DFT results

* rock-salt scandium monosulfide, compare: structure: GGA-PBEsol V_0 (PBEsol) 17.04 A^3/atom, E_form at the PBEsol level -2.009 eV/atom [expt.: volume = 17.23 Å³/atom (diffraction), formation enthalpy = -413 kJ/mol (NaCl type, 298 K)]
* LaCu3S3 in #167, interstitial H: r²SCAN, against HSE06's band edges donor depth below E_c 0.45 eV, trap depth of the deepest defect level, relative to the nearest band edge 0.39 eV, acceptor ionisation energy (E_A − E_V) 0.70 eV, formation energy of interstitial H⁺ with the Fermi level at the valence band maximum 0.84 eV
* Nb2BS2 in R-3m: r²SCAN+rVV10 net magnetization 0.00 μ_B/atom
* Ta2NbW6Os in #123, (001) surface: r²SCAN work function φ 3.69 eV